{"formula": "CoAl3", "sg": "Pm-3m", "case": "+1.5% uniaxial strain along [111]", "xc": "PBE", "volume [Å³/atom]": 13.7}
{"formula": "W2MoO9", "sg": "Cmmm", "case": "+1% uniaxial strain along [100]", "xc": "PBE", "volume [Å³/atom]": 15.5}
{"formula": "YPt2InP", "sg": "P4/nmm", "xc": "PBEsol", "volume [Å³/atom]": 19.1}
{"formula": "Hf2TiNiSi8", "sg": "Pm", "case": "+1.5% biaxial strain in the (001) plane", "xc": "PET-OMat-S (machine-learned potential)", "volume [Å³/atom]": 15.6}
{"formula": "A15 Nb3Al", "sg": "Pm-3n", "case": "-2% biaxial strain in the (001) plane", "xc": "CHGNet 0.3.0 (machine-learned potential)", "volume [Å³/atom]": 17.4}
{"formula": "Li8VO6", "sg": "R-3", "case": "+2.25% biaxial strain in the (0001) plane", "xc": "CHGNet 0.3.0 (machine-learned potential)", "volume [Å³/atom]": 8.7}
{"formula": "VMoN2", "sg": "P-6m2", "case": "-1% biaxial strain in the (0001) plane", "xc": "PET-OMAD-S (machine-learned potential)", "volume [Å³/atom]": 9.0}
{"formula": "CaHgPbSe3", "sg": "P-6", "xc": "PBE", "volume [Å³/atom]": 36.6}
{"formula": "TaNi3Cu3Ga", "sg": "Pmmm", "xc": "PBEsol", "volume [Å³/atom]": 12.0}
{"formula": "AuScSe2", "sg": "P3m1", "xc": "PBE+D3(BJ)", "volume [Å³/atom]": 24.4}
{"formula": "HgBe3S4", "sg": "Pm", "case": "at 4.5 GPa", "xc": "PET-MAD-S 1.6 (machine-learned potential)", "volume [Å³/atom]": 16.1}
{"formula": "Pb2TiRuO6", "sg": "I4/m", "xc": "PBE", "volume [Å³/atom]": 12.5}
{"formula": "Nb4S5Se3", "sg": "P3m1", "case": "+2% biaxial strain in the (0001) plane", "xc": "rev-vdW-DF2", "volume [Å³/atom]": 21.1}
{"formula": "La4Mn3RuSi4", "sg": "Pmm2", "xc": "PBEsol", "volume [Å³/atom]": 20.0}
{"formula": "Ba2SrTi3O9", "sg": "Cmmm", "case": "at 20 GPa", "xc": "rigid-ion Morse (force field)", "volume [Å³/atom]": 11.4}
{"formula": "MgIn2As2", "sg": "R-3m", "xc": "r2SCAN", "volume [Å³/atom]": 24.9}
{"formula": "Sr2BiNbO6", "sg": "P4/mmm", "xc": "PBE", "volume [Å³/atom]": 15.7}
{"formula": "ordered CaZr0.5Ti0.5O3", "sg": "P4mm", "xc": "rigid-ion Morse (force field)", "remark": "doubtful: it relaxed to a cell whose proportions differ from the given one's by over 8%", "volume [Å³/atom]": 12.8}
{"formula": "TiMoN2", "sg": "P-6", "xc": "PET-OMat-S (machine-learned potential)", "volume [Å³/atom]": 10.6}
{"formula": "ordered GaTe0.5S0.5", "sg": "P4/mmm", "xc": "PBEsol", "volume [Å³/atom]": 21.2}
{"formula": "Ti7NiSi8", "sg": "Pm", "case": "+1.2% biaxial strain in the (001) plane", "xc": "SevenNet-l3i5 (machine-learned potential)", "volume [Å³/atom]": 14.8}
{"formula": "Pb6O", "sg": "P-31c", "case": "-2% biaxial strain in the (0001) plane", "xc": "PBE", "volume [Å³/atom]": 28.6}
{"formula": "ordered Ca0.5Sr0.5TiO3", "sg": "P4/mmm", "xc": "r2SCAN", "volume [Å³/atom]": 11.7}
{"formula": "ilmenite-type SnMnO3", "sg": "R-3", "xc": "PET-OMat-S (machine-learned potential)", "volume [Å³/atom]": 12.6, "observed": "volume 12.02 Å³/atom (diffraction)"}
{"formula": "ordered SnS0.5Se0.5", "sg": "R-3m", "xc": "PET-OMAD-S (machine-learned potential)", "volume [Å³/atom]": 24.9}
{"formula": "FeSb2", "sg": "Fmmm", "xc": "PBE", "remark": "not the ground state", "volume [Å³/atom]": 20.3, "observed": "FeSb2 (Pnnm): volume 20.32 Å³/atom (diffraction)"}
{"formula": "Ta2O5", "sg": "Pmmn", "case": "-1.5% biaxial strain in the (100) plane", "xc": "CHGNet 0.3.0+D3(BJ) (machine-learned potential)", "volume [Å³/atom]": 13.8, "observed": "unstrained Ta2O5 (Pmmm): volume 12.73 Å³/atom (diffraction)"}
{"formula": "rocksalt GdBi", "case": "-0.8% biaxial strain in the (111) plane", "xc": "PBEsol", "volume [Å³/atom]": 30.9}
{"formula": "tetragonal CsPb2Cl5", "case": "at 2 GPa", "xc": "SevenNet-0+D3(BJ) (machine-learned potential)", "volume [Å³/atom]": 27.7, "observed": "CsPb2Cl5 (I4/mcm) at ambient pressure: volume 30.19 Å³/atom (223 K, diffraction)"}
{"formula": "LaRuFe2O6", "sg": "R3", "xc": "PBEsol", "volume [Å³/atom]": 11.3}
{"formula": "LaLuNi2O6", "sg": "Imm2", "case": "no spin", "xc": "PBEsol", "volume [Å³/atom]": 10.6}
{"formula": "CdHg2Zn3O6", "sg": "Cm", "xc": "SevenNet-l3i5+D3(BJ) (machine-learned potential)", "volume [Å³/atom]": 14.5}